First-principles data

According to hybrid DFT (HSE06), Ba<sub>6</sub>Ni<sub>5</sub>O<sub>15</sub> (space group R32) (temperature: 300) has a relative contribution of four-phonon processes to the scattering of heat-carrying modes at room temperature, from the Boltzmann transport equation with HSE06 of 6.6 % and a HSE06 BTE mean free path Λ<sub>50</sub> at 50% thermal conductivity accumulation at room temperature of 23.1 nm.
According to r2SCAN+rVV10, harmonic, delafossite PrCuO<sub>2</sub> has a r2SCAN wavenumber of the lowest Γ-point optical phonon (negative when imaginary) of 114 cm⁻¹, an ω<sub>max</sub>(Γ) (r2SCAN, no LO-TO splitting) of 671 cm⁻¹, an ω<sub>min</sub> at cell-doubling q-points (r2SCAN, negative if imaginary) of -23 cm⁻¹, a largest imaginary phonon frequency (r2SCAN, given as negative, 0 if none) of -23 cm⁻¹ and a maximum phonon energy ħω_max (r²SCAN) of 728 cm⁻¹.
According to r2SCAN+rVV10, the (041) Ba<sub>3</sub>Ir surface (space group Cmcm) (remark: perhaps lowered by a distortion) has a surface energy per unit area of 0.3 J/m².
According to DFT (r2SCAN), Cu<sub>9</sub>Al<sub>3</sub>Ge (space group P-43m) has a mean interband contribution to Im ε between 800 and 2500 nm of 64.3, a spectrally averaged (700–1350 nm) volume-normalised absorption of a small nanosphere in water of 3.0 μm² per μm³ and a spectrally averaged (400–700 nm) volume-normalised absorption of a small nanosphere in water of 14.0 μm² per μm³.
At the DFT (r2SCAN) level, La<sub>3</sub>Ag<sub>3</sub>Bi<sub>4</sub> (space group I-43d) shows a bulk elastic modulus of 62 GPa.
According to r2SCAN+rVV10, ordered Mg<sub>0.5</sub>Hg<sub>0.5</sub>Te (space group I-42d) has a V/N of 34 Å3/atom.
At the TASK level, BaTa<sub>2</sub>O<sub>6</sub> (space group Fm-3m) shows a calculated TASK lowest direct band gap minus fundamental band gap of 0.00 eV.
At the r2SCAN+U level, triclinic CuWO4 (space group P-1) shows a bulk elastic modulus of 125 GPa. Measurements on it find a bulk modulus of 139 GPa (triclinic cuproscheelite, high-pressure powder x-ray diffraction).
According to hybrid DFT (HSE06), LaBiO<sub>3</sub> (space group R3c) has a total magnetic moment per atom of 0.0 μ_B/atom.
At the DFT (r2SCAN) level, La<sub>3</sub>MgSb<sub>5</sub> (space group P6<sub>3</sub>/mcm) shows a bulk elastic modulus of 59 GPa.
At the PBEsol, with the gap widened to HSE06's level, ZnGa<sub>2</sub>SiSb<sub>4</sub> (space group I-42m) (carriers: both) shows a high-frequency dielectric constant with the band gap corrected to the HSE06 value of 13.7 and a static dielectric constant with the band gap corrected to the HSE06 value of 14.6.
According to r2SCAN+rVV10, the (0001) ZnGe<sub>2</sub>Se surface (space group R3m) (remark: may be polar) has a surface energy per unit area of 0.9 J/m².
At the DFT (r2SCAN) level, La<sub>4</sub>BiTe<sub>3</sub> (space group Pm-3m) shows a ρ<sub>calc</sub> of 6.82 g cm⁻³, an energy relative to competing phases of -3 meV/atom, a cohesive energy of 4.82 eV/atom and a D(E<sub>F</sub>) of 0.58 per eV per atom.
At the r2SCAN+D4 level, ZnSeO<sub>3</sub> (space group Pnma) shows a V/N of 11 Å3/atom. Experimentally, ZnSeO3 (Pbca) has a volume of 13.40 Å³/atom (diffraction).
At the r2SCAN+rVV10 level, Ti4GeN3 (space group P63/mmc) shows a total magnetic moment per atom of 0.0 μ_B/atom.
According to DFT (r2SCAN), Na<sub>3</sub>AlF<sub>6</sub> (space group R3) has a formation energy of -3.4 eV/atom. As measured, Na3AlF6 (monoclinic, P21/c) has a formation enthalpy of -3317 kJ/mol (298.15 K).
According to DFT (r2SCAN), Cd<sub>3</sub>Sb<sub>2</sub>O<sub>8</sub> (space group C2/m) has a bulk elastic modulus of 120 GPa.
At the a learned potential, quasi-harmonic to first order, on a structure that the potential relaxed and DFT didn't level, Cr<sub>3</sub>Tc<sub>2</sub>C<sub>4</sub> (space group R3m) shows a direction-averaged linear CTE at room temperature (MLIP) of 5.0 ppm/K, a mean linear thermal expansion coefficient from 300 to 1000 K predicted by a machine-learning potential of 6.3 ppm/K, a thermodynamic Grüneisen parameter at room temperature computed with a machine-learned interatomic potential of 1.54, a thermal pressure coefficient at room temperature from a machine-learning potential of 4.78 MPa/K, a MLIP-predicted coefficient of thermal expansion α<sub>a</sub> at room temperature of 5.3 ppm/K and an α<sub>b</sub> (300 K, MLIP) of 5.3 ppm/K.
According to DFT (r2SCAN), ordered Sn<sub>0.5</sub>Ge<sub>0.25</sub>Si<sub>0.25</sub> (space group P6<sub>3</sub>mc) has a modulus of rigidity (G) of 39 GPa and a Young's modulus E of 96 GPa.
According to DFT (r2SCAN), the (111) La<sub>2</sub>HfO<sub>2</sub>N<sub>2</sub> surface (space group Pbam) has a surface energy per unit area of 0.8 J/m².
At the r2SCAN+rVV10 level, the (110) CsSbCl<sub>3</sub> surface (space group Pm-3m) shows a work function of 4.5 eV.
According to DFT (r2SCAN), NiS (space group P4<sub>2</sub>/m) has a formation energy of -0.4 eV/atom. When NiS (millerite, R3m) is measured, the formation enthalpy is -82 kJ/mol (298.15 K).
At the r2SCAN+rVV10 level, Ba<sub>3</sub>NiO<sub>4</sub> (space group I4/mmm) shows a formation energy of -2.4 eV/atom.
According to DFT (r2SCAN), SrC<sub>6</sub>F (space group P-6m2) has a total magnetic moment per atom of 0.0 μ_B/atom.